First-principles data

At the PET-OMAD-S (machine-learned potential) level, InGaS₃ (space group R32) shows a Hill shear modulus of 27.76 GPa, a Hill Young's modulus EH of 74.99 GPa, an elastic stiffness c11 of 135.3 GPa, an elastic stiffness c12 of 74.73 GPa, an elastic stiffness c13 of 52.14 GPa and an elastic stiffness c33 of 127.9 GPa. At the DFT-PBE level, BaPd₂PAs (space group P4/mmm) (remark: doubtful) shows a density of states within about 0.4 eV of the Fermi energy of 0.456 states/eV per atom. At the DFT (LDA) level, a neutral As vacancy (V(As)) (site 2 of 2) in Ga₃SbAs₂ (space group P3m1) (24-atom cell, from the pure elements) (remark: doubtful: it includes the strain energy of another functional's geometry) shows a formation energy of 3.05 eV. At the rVV10 level, a free-standing 2D crystal of alpha-GeSe (space group Pnma) (2 layers) (remark: doubtful: the k-points may have missed a band edge, or a crossing of bands) shows an E_vac − E_VBM of 4.81 eV. Experiment gives GeSe (orthorhombic layered, Pnma) an ionisation energy of 5.48 eV (XPS). According to DFT (r2SCAN), InGaNAs (space group R3m) has a formation enthalpy of 0.11 eV atom⁻¹. According to AM05, W2GeSi (space group P-6m2) has a density of states within about 0.2 eV of the Fermi energy of 0.327 states/eV per atom and an average Fermi velocity of 4.658 10⁵ m/s. At the DFT (LDA) level, B₂NAs (space group Pm) shows a density of states within about 0.4 eV of the Fermi energy of 0.131 states/eV per atom. At the vdW-DF-cx level, a CoAu₃Cu₂Sn₆(101̄0) slab (space group P3̄m1) (3.6 Å film) (remark: doubtful: it includes the strain energy of another functional's geometry) shows a γ_surf of 1.01 J m-2. According to TPSS, a free-standing 2D crystal of ordered InSe₀.₇₅S₀.₂₅ (space group Cm) (1 layer) (remark: doubtful) has an E_vac − E_VBM of 6.06 eV. At the DFT-PBE level, a neutral interstitial O atom (Oᵢ) in hexagonal close-packed Ir (36-atom cell, from the pure elements) shows a formation energy of 2.98 eV. According to DFT (r2SCAN), a Cu dopant on a Zn site (Cu(Zn)) in cubic ZnS (12.5% Cu) has a lattice constant a of 5.362 Å, an average distance from the impurity site to the 4 nearest atoms of 2.287 Å and a lattice volume change on a per-atom basis of -1.524 %. At the DFT (LDA) level, a free-standing 2D crystal of orthorhombic V₂O₅ (space group Pmmn) (2 layers) shows an EA of 7.24 eV. Experiment gives V2O5 (Pmmn) an electron affinity of 6.46 eV. At the DFT (r2SCAN) level, ordered Cd₀.₆Hg₀.₄S₀.₈Se₀.₂ (space group R3m) shows a hole conductivity effective mass (directional harmonic mean) of 0.178 m₀. According to HSE06@PBE, a Rb₂PdC₂(112̄0) slab (space group P3̄m1) (5.3 Å film) has an E_vac − E_VBM of 2.25 eV. At the RPBE level, a NaZnSb(100) slab (space group P4/nmm) (4.4 Å film) shows an EA of 2.30 eV. At the HSE06@PBE level, a free-standing 2D crystal of ordered Mg₀.₅Zn₀.₅Sn₃O₄ shows a computed E_gap of 3.53 eV. At the DFT (r2SCAN) level, a free-standing 2D crystal of Janus SnSSe (space group P3m1) (5 layers) (remark: doubtful) shows an EA of 6.10 eV. According to DFT (LDA), Sn substituting for In in CuPt-ordered InGaSb2 (space group R3m) (14.3% Sn) has a density of states within about 0.4 eV of the Fermi energy of 0.124 states/eV per atom. According to PBE+D3, a neutral P vacancy (V(P)) in ordered GaP₀.₂₅As₀.₇₅ (space group I4̄2m) (32-atom cell, from the pure elements) (remark: doubtful: it includes the strain energy of another functional's geometry) has a formation energy of 3.22 eV. According to DFT-PBE, a neutral Al vacancy in ZnCdAl4O8 (space group F-43m) (28-atom cell, from the pure elements) has a formation energy of 10.95 eV. According to DFT-PBE, an IrPt₃(110) slab (space group P4/mmm) (4.0 Å film) has a WF of 5.71 eV. At the PW91 level, an ordered In₀.₅Ga₀.₅P₀.₂₅As₀.₇₅(010) slab (space group Cm) (8.2 Å film) shows an EA of 3.79 eV. According to DFT-PBEsol, ordered Al₀.₇₅In₀.₂₅P (space group P4̄3m) has a speed of sound (longitudinal, polycrystalline) of 6.672 km/s, a transverse sound velocity vt of the polycrystalline aggregate of 3.674 km/s and an elastic-constant Debye temperature TD of 437.9 K. According to DFT (r2SCAN), a zinc-blende AlN(110) slab (6.2 Å film) has an E_vac − E_VBM of 5.98 eV. As measured, AlN (P63mc) has an ionisation energy of 9.5 eV (air-exposed epitaxial film, unchanged after sputter and anneal, synchrotron ARUPS).